DFT results

Calculations on A15 Mo3Al with GGA-PBEsol yield a calculated density of 8.771 g/cc, a mean distance to the closest neighbouring atom of 2.533 Å, a cell length a of 4.922 Å and an average distance from the Mo site to its 14 nearest neighbors of 2.860 Å. Measurements on it find a density of 8.619 g/cm³ (X-ray) and a = 4.96 Å (cP8).

Calculations on trigonal ordered Sn0.5Si0.5C (space group P3m1, No. 156) (P3m1-type order, 12% pairs of dissimilar atoms) with r²SCAN (remark: doubtful: it includes the strain energy of another functional's geometry) yield a total energy with respect to the P63mc-ordered phase of 25.54 meV per atom.

With GGA-PBEsol, we obtain for PbGeC2 (space group P-4m2) (on the lattice of PbSiC2) a lowest Γ-point phonon frequency excluding acoustic modes (imaginary reported as negative) of 133.7 1/cm.

Calculations on trigonal indium gallium aluminum nitride In2GaAl3N6 (space group P3m1, No. 156) (at 10 gigapascals) with GGA-PBE (remark: doubtful) yield a static k value of 10.1.

With LDA, we obtain for WC-type niobium nitride (space group P-6m2, No. 187) (remark: doubtful: it includes the strain energy of another functional's geometry) a formation energy per atom of -1.58 eV atom⁻¹. As measured, NbN (phase not stated) has a formation enthalpy of -59 kcal/mol (298 K).

With rev-vdW-DF2, we obtain for TiMoS2Te2 (space group P-6m2) a volume per atom of 21.5 Å³ per atom.

With PET-OMAD-S (machine-learned potential), we obtain for D019 yttrium trialuminide (space group P63/mmc, No. 194) ((0001) plane strained biaxially by -2.4%) a lowest Γ-point phonon frequency excluding acoustic modes (imaginary reported as negative) of 127.3 1/cm.

Calculations on cubic zirconium carbide (at 20 gigapascals) with PET-MAD-S 1.6 (machine-learned potential) (remark: without LO-TO splitting) yield a maximum zone-center phonon frequency (no LO-TO splitting) of 458 1/cm. In experiments on ZrC (Fm-3m) at ambient pressure, the zone-centre TO phonon is 13 THz (zone-centre optical mode, TO and LO not distinguished).

Calculations on rhombohedral lead tin selenide Pb6SnSe7 (space group R-3, No. 148) with GGA-PBE (remark: doubtful: the gap is so narrow that the bands may be inverted) yield an electron effective mass m* of 0.12 m_e.

Calculations on hexagonal LaPdIn intermetallic (space group P-62m, No. 189) with MACE-MPA-0 (machine-learned potential) yield a GH of 27.53 GPa, a VRH-averaged elastic modulus E of 72.35 GPa, a C11 of 99.76 GPa, a C12 of 41.81 GPa, a C13 of 55.24 GPa and a C33 of 79.96 GPa.

With vdW-DF-cx, we obtain for CrSBr (space group Pmmn) (at 6 GPa) (remark: without LO-TO splitting) a maximum zone-center phonon frequency (no LO-TO splitting) of 381 1/cm. Experiment gives CrSBr (orthorhombic layered, Pmmn) at ambient pressure a highest zone-centre phonon of 367.5 cm⁻¹ (single crystal, Raman scattering).

Calculations on orthorhombic Ba2LaCu3O7 (La-123) (space group Pmmm, No. 47) ((001) plane strained biaxially by +3%) with PET-OMAD-S (machine-learned potential) yield a volume per atom of 14.0 Å³ per atom.

Calculations on 1T-palladium diselenide with optB88-vdW yield a density of electronic states g(E) within roughly 0.2 eV on either side of the Fermi level of 0.413 states/eV per atom and an avg. Fermi velocity vF of 5.111 10⁵ m/s.

Calculations on orthorhombic barium calcium niobium oxide BaCaNb2O6 (space group Amm2, No. 38) with SevenNet-l3i5 (machine-learned potential) yield a volume per atom of 13.9 Å³ per atom.

With GGA-PBEsol, we obtain for orthorhombic-I HfO2 (space group Pbca) (+1.6% biaxial strain in the (001) plane) a strain-induced change in total energy of 7.775 meV per atom and a mean in-plane stress (negative in compression) of 7.042 GPa.

Calculations on trigonal ordered Ta0.5Nb0.5C (space group P3m1, No. 156) (keeping the TaNbN2 lattice) with GGA-PBE yield a density of electronic states g(E) within roughly 0.4 eV on either side of the Fermi level of 0.319 states/eV per atom.

Calculations on SrPbTi2O6 (space group P4/mmm) (-3% uniaxial strain along [001]) with GGA-PBE (remark: doubtful) yield a hole eff. mass (directional harmonic avg.) of 1.723 m_e.

Calculations on monoclinic Mn5Pt2Pd3 intermetallic (space group P2/m, No. 10) (+3.6% (010) biaxial strain, out-of-plane dimension fixed) with GGA-PBE yield a density of electronic states g(E) within roughly 0.2 eV on either side of the Fermi level of 0.406 states/eV per atom, a spin polarization near the Fermi level of -31.62 %, a largest local magnetic moment (spin contribution) of 4.010 Bohr magnetons, a strain-induced change in total energy of 35.96 meV per atom and a mean in-plane stress (negative in compression) of 9.781 GPa.

Calculations on tetragonal LuTaO4 (lutetium tantalate) (space group P-4m2, No. 115) with MACE-MPA-0 (machine-learned potential) yield a volume per atom of 11.2 Å³ per atom. In the lab, LuTaO4 (P2/c) shows a volume of 11.92 Å³/atom (diffraction).

With GGA-PBEsol, we obtain for rhombohedral Si2VMo2N5 (space group R3m, No. 160) ([0001] axis strained uniaxially by -1.5%) a cell length a of 2.763 Å, a c-axis length of 39.26 Å, a calculated density of 7.082 g/cc, a mean distance to the closest neighbouring atom of 1.971 Å, a shortest V nearest-neighbour distance of 2.039 Å and a maximum first-shell bond length around vanadium of 2.202 Å.

Calculations on Zn2SeTe (space group P3m1) with Stillinger-Weber (force field) yield an incompressibility of 78 GPa.

Calculations on trigonal Sn4Si4C5Ge3 (space group P3m1, No. 156) ((10-10) plane strained biaxially by +0.75%) with rev-vdW-DF2 yield a density of electronic states g(E) within roughly 0.4 eV on either side of the Fermi level of 0.151 states/eV per atom, a strain-induced change in total energy of 0.991 meV per atom and a mean in-plane stress (negative in compression) of 1.113 GPa.

With GGA-PBEsol, we obtain for a sheet of ZrS2 (+1.5% biaxial strain in its plane) an E_vac − E_VBM of 6.82 eV.

Calculations on trigonal manganese cadmium sulfide MnCd4S5 (space group P3m1, No. 156) with r²SCAN yield a largest local magnetic moment (spin contribution) of 4.451 Bohr magnetons.